DFT results

When Sc3NiSi3 in C2/m (-4.5% biaxial strain in the (001) plane) is calculated with PBEsol, the volume per atom is 15.4 Å^3/atom. When MoCrB<sub>8</sub> in No. 12 (at a pressure of 9 GPa) is calculated with PET-OMat-S (machine-learned potential), the volume per atom is 7.8 Å^3/atom. When TaSi in No. 194 (at a pressure of 1.5 GPa) is calculated with MACE-MPA-0 (machine-learned potential), the volume per atom is 20.6 Å^3/atom. We ran PET-OMat-S (machine-learned potential) on CoIrSi<sub>2</sub> in No. 4 and found that its volume per atom is 12.3 Å^3/atom. We ran PBE on Cs<sub>2</sub>AgScF<sub>6</sub> in No. 225 and found that its volume per atom is 18.9 Å^3/atom. We ran r²SCAN+D3(BJ) on NbOCl<sub>3</sub> in No. 136 ((001)-plane biaxial strain: -3.6%) and found that its volume per atom is 21.1 Å^3/atom. Experimentally, unstrained NbOCl3 (P42/mnm) has a volume of 23.40 Å³/atom (diffraction). When rock-salt CaS in No. 225 ((001)-plane biaxial strain: -0.75%) is calculated with optB88-vdW, the volume per atom is 22.6 Å^3/atom. As measured, unstrained CaS (Fm-3m) has a volume of 23.03 Å³/atom (diffraction). When La<sub>4</sub>CuAlO<sub>8</sub> in No. 12 is calculated with PBEsol, the volume per atom is 13.4 Å^3/atom. We ran revPBE on Ta<sub>3</sub>VO<sub>10</sub> in No. 6 and found that its volume per atom is 13.8 Å^3/atom. We ran PBE on EuGe2-type BaSi<sub>2</sub> and found that its volume per atom is 25.6 Å^3/atom. As measured, BaSi2 (P-3m1) has a volume of 25.20 Å³/atom (diffraction). We ran SevenNet-l3i5 (machine-learned potential) on wurtzite InP in No. 186 (uniaxial strain ∥ [1-100]: +0.8%) and found that its volume per atom is 26.6 Å^3/atom. Experimentally, unstrained InP (F-43m) has a volume of 25.03 Å³/atom (diffraction). We ran PET-OMat-S (machine-learned potential) on FeCoPdCu in No. 47 ((001)-plane biaxial strain: -3%) and found that its volume per atom is 12.2 Å^3/atom. When Ta<sub>2</sub>Nb<sub>3</sub>N<sub>5</sub> in No. 38 is calculated with PET-OMAD-S (machine-learned potential), the volume per atom is 10.7 Å^3/atom. We ran PBE on BeAl in No. 187 and found that its volume per atom is 12.8 Å^3/atom. We ran vdW-DF-cx on BiSbTe<sub>2</sub> in No. 156 and found that its volume per atom is 32.7 Å^3/atom. We ran r2SCAN on GaZr in P-6m2 and found that its volume per atom is 19.9 Å^3/atom. Experiment gives GaZr (I41/amd) a volume of 19.20 Å³/atom (diffraction). We ran MEAM (force field) on hcp Y in No. 194 (at a pressure of 6 GPa) and found that its volume per atom is 29.8 Å^3/atom. In experiments on Y (P63/mmc) at ambient pressure, the volume is 33.79 Å³/atom (diffraction). We ran LDA on W2SSeTe2 in P3m1 and found that its volume per atom is 21.0 Å^3/atom. We ran SevenNet-0+D3(BJ) (machine-learned potential) on GeO2 in C2221 and found that its volume per atom is 16.0 Å^3/atom. As measured, GeO2 (P42/mnm) has a volume of 9.20 Å³/atom (diffraction). We ran PBE+D3(BJ) on GaAlN2 in P3m1 and found that its volume per atom is 11.2 Å^3/atom. We ran MACE-MPA-0 (machine-learned potential) on Pb<sub>2</sub>TaSnO<sub>6</sub> in No. 123 and found that its volume per atom is 14.2 Å^3/atom. When ZnSn<sub>3</sub>O<sub>4</sub> in No. 99 is calculated with PBE+D3(BJ), the volume per atom is 17.2 Å^3/atom. We ran SevenNet-0+D3(BJ) (machine-learned potential) on Sn<sub>2</sub>PtS<sub>5</sub>Se in No. 8 ((100)-plane biaxial strain: +2%) and found that its volume per atom is 21.4 Å^3/atom. We ran MACE-MPA-0 (machine-learned potential) on Hg<sub>3</sub>SiO<sub>5</sub> in No. 129 and found that its volume per atom is 14.4 Å^3/atom. When Ba<sub>2</sub>ZrTiO<sub>6</sub> in No. 25 (at a pressure of 6 GPa) is calculated with PBEsol, the volume per atom is 13.3 Å^3/atom. When MnFeCo3Ni3 in P-4m2 (+2% biaxial strain in the (001) plane) is calculated with PBE, the volume per atom is 11.3 Å^3/atom. We ran revPBE on CsCl-type SbIn in Pm-3m and found that its volume per atom is 27.9 Å^3/atom. In the lab, SbIn (F-43m) shows a volume of 34.12 Å³/atom (diffraction). When K₂MoO₆Ti in No. 123 is calculated with r2SCAN, the volume per atom is 12.1 Å^3/atom. When ScBN<sub>2</sub> in No. 38 is calculated with rev-vdW-DF2, the volume per atom is 9.7 Å^3/atom. We ran PBE on Dy<sub>11</sub>Co<sub>4</sub>SnGe<sub>5</sub> in No. 8 and found that its volume per atom is 22.9 Å^3/atom. We ran PBEsol on LiSbSe<sub>2</sub> in No. 141 ((100)-plane biaxial strain: +1.5%) and found that its volume per atom is 23.0 Å^3/atom. We ran rSCAN on In<sub>4</sub>SbAs<sub>3</sub> in No. 215 and found that its volume per atom is 30.2 Å^3/atom.